Q: What does SevenNet-0 (machine-learned potential) give for tetragonal TiCoCu2Al8 (space group #89)?
A: The formation energy from the elements is -0.3 eV/atom.

Q: What does LDA give for defect chalcopyrite cadmium gallium telluride?
A: The average electron effective mass is 0.29 mₑ.

Q: What does PBE give for tetragonal Cu3VO4 (copper(I) vanadate) (space group #121) (+3% uniaxial strain along [100], other dimensions held)?
A: The E_strained − E_unstrained is 3.750 meV atom⁻¹ and the uniaxial stress σ (positive in tension) is 3.695 GPa.

Q: What does PBEsol give for InAlN2 (space group P3m1) (-1.5% uniaxial strain along [0001])?
A: The average Poisson strain is 0.403 %.

Q: What does SevenNet-0 (machine-learned potential) give for TaMoCuAl5 (space group P4/mmm) (-2% biaxial strain in the (001) plane)?
A: The E_strained − E_unstrained is 8.050 meV atom⁻¹ and the mean biaxial stress (tension positive) is -4.454 GPa.

Q: What does LAK give for trigonal LaY2LuO6 (space group #156) (remark: doubtful: it includes the strain energy of another functional's geometry)?
A: The formation energy from the elements is -3.8 eV/atom.

Task: estimate the PBEsol result for monoclinic PtPd5Ge2Si (space group #6) (remark: doubtful: it includes the strain energy of another functional's geometry).
Answer: formation energy from the elements -0.6 eV/atom

Task: estimate the MACE-MPA-0 (machine-learned potential) result for monoclinic CdSnO3 (cadmium metastannate) (space group #12) (-2% biaxial strain in the (001) plane).
Answer: E_strained − E_unstrained 4.732 meV atom⁻¹ and mean biaxial stress (tension positive) -2.467 GPa

Q: What does MACE-MPA-0 (machine-learned potential) give for trigonal MgCd2O3 (space group #164) (+1% biaxial strain in the (0001) plane)?
A: The wavenumber of the lowest-lying optical phonon at the Brillouin zone centre (negative if imaginary) is 87.58 cm⁻¹.

Q: What does PBEsol give for W2MoCrC4 (space group Pmm2) (-1.5% biaxial strain in the (001) plane, other dimensions held)?
A: The average nearest-neighbor distance ⟨dNN⟩ is 2.105 Å, the d_min(Cr–first shell) is 2.080 Å and the longest Cr–X distance (X = first-shell neighbor) is 2.098 Å.

Q: What does r²SCAN give for wurtzite germanium carbide (started as wurtzite)?
A: The density ρ is 5.893 g/cm3, the average nearest-neighbor distance ⟨dNN⟩ is 1.976 Å, the a-axis lattice constant is 3.222 Å, the cell parameter along the c axis is 5.305 Å and the minimum distance from Ge to any other atom is 1.976 Å.

Task: estimate the PBEsol result for MgCdZnO3 (space group P3m1) (+1% biaxial strain in the (0001) plane, other dimensions held) (remark: doubtful: the gap is so narrow that the bands may be crossed or inverted).
Answer: computed smallest direct gap 0.130 eV

Q: What does PBE+D4 give for rhombohedral Hg2BiCl (space group #160) (at 1 GPa)?
A: The mean atomic volume is 31 A^3/atom.

Q: What does EAM (force field) give for W3Ta (space group P2/m) (remark: without LO-TO splitting)?
A: The highest optical phonon frequency at Γ is 219 cm⁻¹.

Q: What does PET-OMat-S (machine-learned potential) give for orthorhombic Nb2WCrN4 (space group #38)?
A: The K0 is 312 GPa.

Task: estimate the PBE result for cubic ordered Hf0.5Zr0.5Mo2 (space group #216).
Answer: mean atomic volume 18 A^3/atom

Task: estimate the rev-vdW-DF2 result for CrAlO2Cl2 (space group Pmm2) (-1.5% uniaxial strain along [010]).
Answer: harmonic mean of the directional hole effective masses 0.968 mₑ, highest spin magnetic moment among all atomic sites 2.804 Bohr magnetons, E_strained − E_unstrained 2.552 meV atom⁻¹ and uniaxial stress σ (positive in tension) -3.402 GPa

Task: estimate the PBE result for marcasite iron ditelluride (space group #58) (+1% uniaxial strain along [010]).
Answer: E_strained − E_unstrained 1.367 meV atom⁻¹ and uniaxial stress σ (positive in tension) 2.035 GPa

Task: estimate the r²SCAN0 result for In2Ga3N5 (space group R3m).
Answer: computed E_gap 2.2 eV
In experiments on In2Ga3N5 (alloy, P63mc), the band gap is 2.05 eV (film, optical transmission).

Task: estimate the PBE result for tetragonal ordered Sn0.125Ge0.125Si0.75 (space group #111) (at 1.5 GPa).
Answer: mean atomic volume 22 A^3/atom

Task: estimate the PBE result for a sheet of InTe.
Answer: computed smallest direct gap 1.381 eV

Q: What does optB86b-vdW give for an ultrathin sheet of Ti3SnS8?
A: The WF is 6.1 eV.

Q: What does PBE give for orthorhombic TaCrH (space group #38)?
A: The computed E_gap is 0.0 eV.

Task: estimate the SCAN result for wurtzite MgO (space group P63mc) (at 3 GPa).
Answer: mean atomic volume 11 A^3/atom
As measured, MgO (Fm-3m) at ambient pressure has a volume of 9.34 Å³/atom (diffraction).

Q: What does PBEsol+U give for tetragonal La2CrO6 (space group #121)?
A: The average electron effective mass is 1.38 mₑ.

Q: What does B3LYP give for rhombohedral NaInClI (space group #160) (at 2 GPa)?
A: The computed E_gap is 3.3 eV.

Task: estimate the r²SCAN+rVV10 result for SnMgSTe (space group R3m) (-0.5% biaxial strain in the (0001) plane).
Answer: strain along the (0001) plane normal 0.621 %

Q: What does rigid-ion Morse (force field) give for BaSrTi2O6 (space group Fm-3m) (+1.5% biaxial strain in the (001) plane)?
A: The E_strained − E_unstrained is 3.833 meV atom⁻¹ and the mean biaxial stress (tension positive) is 3.214 GPa.

Task: estimate the PBE+U result for monoclinic CuFeZr2F11 (space group #12).
Answer: magnetic moment per atom 0.3 μ_B/atom

Q: What does PBEsol give for trigonal ScTaP2 (space group #164) (+1% biaxial strain in the (0001) plane)?
A: The DOS near EF (about ±0.2 eV) is 0.329 states/eV per atom, the E_strained − E_unstrained is 2.235 meV atom⁻¹ and the mean biaxial stress (tension positive) is 2.131 GPa.

Task: estimate the PBEsol result for trigonal ordered Cd0.5Zn0.5Se (space group #156) (on the lattice of HgZnSe2).
Answer: average nearest-neighbor distance ⟨dNN⟩ 2.504 Å and mean bond length between the Cd site and its 4 nearest neighbours 2.616 Å

Task: estimate the PBEsol result for orthorhombic HfO2 (hafnium oxide) (space group #29).
Answer: Voigt–Reuss–Hill shear modulus 114.1 GPa, E_VRH 292.2 GPa, ν (Hill average) 0.281, longitudinal acoustic velocity (polycrystalline average) 5.947 km/s and polycrystalline transverse sound velocity 3.285 km/s
When HfO2 (P21/c) is measured, the shear modulus is 109.2 GPa (powder, sonic resonance at room temperature). When HfO2 (phase not stated) is measured, the Young's modulus is 220 GPa and the Poisson's ratio is 0.25 (bulk value).